Simulation summary

AgCd5 (I4/mcm) by hybrid DFT (HSE06) => mean atomic volume 22.5 Å^3/atom
Mo4Mn5CrNi2 (C2/m) by DFT (r2SCAN) => mean atomic volume 12.2 Å^3/atom
CaPtInSn (Cmc21), at 2 GPa by OFR2 => mean atomic volume 21.6 Å^3/atom
IrRu5 (Cmmm), at 6 GPa by DFT (PBEsol) => mean atomic volume 13.2 Å^3/atom
Ba2PtNi3 (R-3m), +1% uniaxial strain along [0001] by DFT (r2SCAN) => mean atomic volume 18.8 Å^3/atom
Co4Ru5 (I4/mmm) by PET-MAD-S 1.6 (machine-learned potential) => mean atomic volume 12.0 Å^3/atom
RuGaO4 (P21/c) by DFT (r2SCAN) => mean atomic volume 10.4 Å^3/atom
CoNi3Cu2 (P3m1) by DFT (PBEsol) => mean atomic volume 10.7 Å^3/atom
GaAlNSb (Cm), Cm order with 58% unlike pairs by DFT (r2SCAN) => mean atomic volume 18.3 Å^3/atom
Nb2PtCo3 (R-3m), +2% uniaxial strain along [1-100] by MACE-MPA-0 (machine-learned potential) => mean atomic volume 13.8 Å^3/atom
Na2ScTiS4 (P2/m) by DFT (r2SCAN) => mean atomic volume 19.2 Å^3/atom
BaLiP (P63/mmc) by SCAN+rVV10 => mean atomic volume 25.3 Å^3/atom
MgCd4S3Te2 (R3m), -1.5% uniaxial strain along [0001] by MACE-MPA-0+D3(BJ) (machine-learned potential) => mean atomic volume 28.6 Å^3/atom
BaAg2GaSe4 (I-42m) by r²SCAN+SOC => mean atomic volume 26.1 Å^3/atom
ordered Sr0.5Ca0.5P2 (C2), at 3 GPa by DFT (PBEsol) => mean atomic volume 20.2 Å^3/atom
Tl2Al3P3S3 (Pmm2) by DFT (PBEsol) => mean atomic volume 23.5 Å^3/atom
Rh5Ni2 (I4/mmm), at 8 GPa by DFT (PBEsol) => mean atomic volume 12.3 Å^3/atom
RbAsI4O12 (C2) by DFT (PBEsol) => mean atomic volume 16.6 Å^3/atom
Ti4NiAg (P4/mmm), -1% biaxial strain in the (110) plane by HSEsol => mean atomic volume 15.2 Å^3/atom
B2 TiPt (Pm-3m) by MEAM (force field) => mean atomic volume 16.1 Å^3/atom [lab value: volume 16.26 Å³/atom (diffraction)]
ordered Mg0.5Zn0.5Se (Pmm2) by PET-MAD-S 1.6 (machine-learned potential) => mean atomic volume 24.5 Å^3/atom
Ag3Cu2NiSb2 (R3m) by SevenNet-l3i5 (machine-learned potential) => mean atomic volume 17.3 Å^3/atom
HfRu6Sn (P4/mmm) by mBEEF => mean atomic volume 14.8 Å^3/atom
β-cristobalite SiO2 (Fd-3m) by SevenNet-0 (machine-learned potential) => mean atomic volume 17.3 Å^3/atom [lab value: volume 15.04 Å³/atom (diffraction)]